DFT-r2SCAN run on FrLiHgTe2 in I-4m2 finished: volume per atom = 35.2 A^3/atom
DFT (LDA) run on B2 CoGa in Pm-3m, no. 221, +3% biaxial strain in the (111) plane finished: volume per atom = 11.6 A^3/atom [lab value: unstrained CoGa (Pm-3m): volume 11.92 Å³/atom (diffraction)]
DFT-HSE06 run on yttrium monotelluride (YTe) in P4/nmm, no. 129 finished: volume per atom = 28.8 A^3/atom [lab value: YTe (Fm-3m): volume 28.57 Å³/atom (diffraction)]
optPBE-vdW run on NaSc2BiO6 in R3, no. 146, at 4 GPa (remark: without LO-TO splitting) finished: top zone-centre optical mode = 650 cm⁻¹
DFT-PBEsol run on Hf2Bi in I4/mmm, no. 139 finished: formation enthalpy = -0.14 eV atom⁻¹
DFT-HSE06 run on Zr5Zn in P-62m finished: average DOS within approximately ±0.2 eV of the Fermi level = 0.539 states/eV per atom
DFT-HSE06 run on TiFeO3 in Amm2, no. 38 finished: volume per atom = 11.8 A^3/atom [lab value: TiFeO3 (R-3): volume 10.53 Å³/atom (diffraction)]
DFT-PBEsol run on CsKMg2SbAs in Imm2, no. 44 finished: directional harmonic mean hole mass ⟨1/m_h*⟩⁻¹ = 0.530 mₑ, G_Hill = 12.77 GPa, Hill Young's modulus E_H = 31.47 GPa, highest Gamma-point phonon wavenumber of the calculated cell = 290.8 cm⁻¹, energy of mixing ΔE_mix (reference states: CsKMg2Sb2 and CsKMg2As2, both in space group P4mm) = 8.707 meV per atom, Hill-averaged Poisson ratio = 0.232
DFT-r2SCAN run on Ti4V4C3N in I4mm, no. 107 finished: lowest q = 0 optical phonon frequency ν_opt (minus sign if imaginary) = 156.4 cm⁻¹
HISS run on MnCoNiZn in F-43m, no. 216 (remark: doubtful) finished: volume per atom = 13.0 A^3/atom
PBEsol+D3(BJ) run on CaMgZn2Al2 in P-3m1, no. 164 finished: volume per atom = 18.5 A^3/atom
MS2 run on Ca2AuBi in Fm-3m, no. 225 finished: volume per atom = 26.9 A^3/atom
GLLB-SC run on Ba2NI in R-3m, no. 166 finished: effective mass of electrons = 0.55 mₑ
DFT-PBEsol run on ordered Hf0.75Zr0.25Pd2 in Immm, no. 71 finished: formation enthalpy = -0.79 eV atom⁻¹
DFT-HSE06 run on Lu2AgO2 in I4/mmm, no. 139 finished: average DOS within approximately ±0.4 eV of the Fermi level = 0.146 states/eV per atom, highest Gamma-point phonon wavenumber of the calculated cell = 618.0 cm⁻¹
DFT-r2SCAN run on Sc3In2N5 in I4/mmm finished: C13 = 128.6 GPa, C33 = 329.2 GPa, C44 = 145.6 GPa, Hill-averaged Poisson ratio = 0.230, longitudinal sound velocity v_l (polycrystalline) = 7.904 km s⁻¹, v_t (polycrystal) = 4.683 km s⁻¹